Calculated properties

Calculations on NaNbO3 [R3m] (+2.25% shear strain between [1-100] and [11-20]) with PET-OMat-S (machine-learned potential) yield a strain energy per atom of 1.083 meV per atom and a shear stress of 1.179 GPa.
Calculations on Sr₂Fe₂Ni₅F₁₈ (strontium iron nickel fluoride) [P1̄] with PBE+U yield a highest spin magnetic moment among all atomic sites of 3.780 μ_B.
Calculations on the Co-Al compound CoAl [P2₁3] with PBEsol yield an electronic density of states near the Fermi level (within about 0.2 eV) of 0.771 states/eV per atom.
With LDA, we obtain for the Pt-Sn compound PtSn₄ [Ccce] a lattice constant a of 6.377 Å, a unit cell dimension b of 11.29 Å, a c-axis lattice parameter of 6.371 Å, a calculated density of 9.703 g/cc, a mean distance to the closest neighbouring atom of 2.772 Å and a min. Pt–1NN distance of 2.772 Å. As measured, it has a = 6.421, b = 11.359, c = 6.377 Å (orthorhombic PtSn4 type, single crystal, 300 K, Ccca setting, single-crystal X-ray diffraction, on the paper's own axes).
With PBEsol+U, we obtain for rhombohedral BiFeO3 [R3c] (at 3 GPa) a highest spin magnetic moment among all atomic sites of 4.171 μ_B. In the lab, BiFeO3 (R3c) at ambient pressure shows an ordered moment of 3.8 μB (for Fe, approximate).
With PET-OMat-S+D3(BJ) (machine-learned potential), we obtain for Zr3SiO8 [P-43m] (+3.6% uniaxial strain along [110], other dimensions held) a strain energy per atom of 13.68 meV per atom and a uniaxial normal stress (compression negative) of 11.00 GPa.
With r2SCAN, we obtain for Ti₃PtSi₄ (titanium platinum silicide) [Pm] a lattice constant a of 4.923 Å, a unit cell dimension b of 3.712 Å, a c-axis lattice parameter of 6.458 Å, a calculated density of 6.348 g/cc, a mean distance to the closest neighbouring atom of 2.465 Å and a ∠(a, c) of the conventional cell of 91.17 degrees.
Calculations on BaSrZrNbO₆ [F4̄3m] with PBEsol yield a ΔH_f of -3.18 eV/atom.
With HSE06@PBE, we obtain for GaYO₃ (gallium yttrium oxide) [R3̄c] a calculated energy band gap of 5.32 eV.
With PBEsol, we obtain for Na₃VO₄ (sodium vanadium oxide) [I4̄2m] (+2.4% biaxial strain in the (001) plane) an average volume per atom of 15.1 Å3/atom.
With HSE06@PBE, we obtain for MgSiO₃ [R3c] a calculated energy band gap of 7.00 eV. In experiments on MgSiO3 (enstatite, Pbca), the band gap is 8.8 eV (300 K, normal-incidence specular reflectance).
Calculations on InGa₃Al₂N₆ (indium gallium aluminum nitride) [Cm] (+2% uniaxial strain along [010]) with r2SCAN yield an average volume per atom of 11.8 Å3/atom.
Calculations on Cu₂InAlSe₄ (copper indium aluminum selenide) [I4̄] with BLYP+D3 yield a ΔH_f of -0.65 eV/atom.
Calculations on the Au-Pd-Sn compound AuPdSn₂ [P3̄1m] (at 2 GPa) with PBE (remark: doubtful) yield an electronic density of states near the Fermi level (within about 0.4 eV) of 0.378 states/eV per atom.
With PBEsol, we obtain for In2AlP2Sb [P3m1] an average volume per atom of 26.3 Å3/atom.
With revPBE+SOC, we obtain for the Ag-In-Au-Sn compound AgInAu₂Sn [P3m1] (at 6 GPa) an electronic density of states near the Fermi level (within about 0.2 eV) of 0.307 states/eV per atom.
With rev-vdW-DF2, we obtain for Ge₂SbGaTe₅ [P3m1] (-2.4% biaxial strain in the (0001) plane) a lattice constant a of 4.094 Å, a c-axis lattice parameter of 17.19 Å, a calculated density of 6.486 g/cc, a mean distance to the closest neighbouring atom of 2.901 Å, a min. Te–1NN distance of 2.750 Å and a first-shell Te bond distance (max.) of 3.164 Å.
With LAK, we obtain for CrVO₃ (chromium vanadium oxide) [R3c] (remark: doubtful: it includes the strain energy of another functional's geometry) a ΔH_f of -2.63 eV/atom.
With MACE-MPA-0 (machine-learned potential), we obtain for Al2SnO5 [Cmcm] a lowest optical-branch frequency at the BZ center (negative for an imaginary mode) of 120.8 cm-1.
With r2SCAN, we obtain for In₂NAs [R3m] (+2% uniaxial strain along [0001]) a ⟨ε_⊥⟩ of -0.551 %.
Calculations on B4N3As [P-6m2] with LDA yield an electron effective mass m* of 0.08 mₑ.
With PET-OMat-S (machine-learned potential), we obtain for the Mn-Ga compound MnGa₄ [Im3̄m] an average volume per atom of 17.7 Å3/atom.
Calculations on Ga2Al3Sb5 [C2] with PBEsol (remark: doubtful) yield a mean clamped-ion dielectric constant of 14.03 and a static refractive index n(0) averaged over directions of 3.745.
With PBE, we obtain for CoNi₂TeO₆ [R3] a calculated energy band gap of 0.00 eV.
With PET-MAD-S 1.6 (machine-learned potential), we obtain for hcp Fe [P6₃/mmc] (+1.5% biaxial strain in the (0001) plane, other dimensions held) a lowest optical-branch frequency at the BZ center (negative for an imaginary mode) of 240.8 cm-1.
Calculations on HfZrS2Se2 [Cm] (+2.25% uniaxial strain along [001]) with PBE+D3(BJ) yield a hole effective mass (harmonic mean over directions) of 0.308 mₑ, a strain energy per atom of 4.140 meV per atom and a uniaxial normal stress (compression negative) of 2.606 GPa.
With MEAM (force field), we obtain for MnFeNi2 [Imm2] (+0.5% biaxial strain in the (100) plane) an average volume per atom of 11.6 Å3/atom.
Calculations on wurtzite ZnSe [P6₃mc] with PBEsol yield a ΔH_f of -0.59 eV/atom. As measured, ZnSe (F-43m) has a formation enthalpy of -163 kJ/mol.
With PBE, we obtain for CuRhO2 [R-3m] (at 6 GPa) an electronic density of states near the Fermi level (within about 0.2 eV) of 0.955 states/eV per atom.
With HSE06, we obtain for ZrO₂ (zirconium oxide) [Pca2₁] (+1% biaxial strain in the (100) plane) a calculated energy band gap of 5.46 eV. As measured, unstrained ZrO2 (phase not stated) has a band gap of 5.6 eV.
With PBEsol, we obtain for D019 V₃Sn an electronic density of states near the Fermi level (within about 0.2 eV) of 1.330 states/eV per atom.
Calculations on L12 Ni3Mn [Pm-3m] with LDA yield an average volume per atom of 10.3 Å3/atom. Experiment gives Ni3Mn (Pm-3m) a volume of 11.60 Å³/atom (diffraction).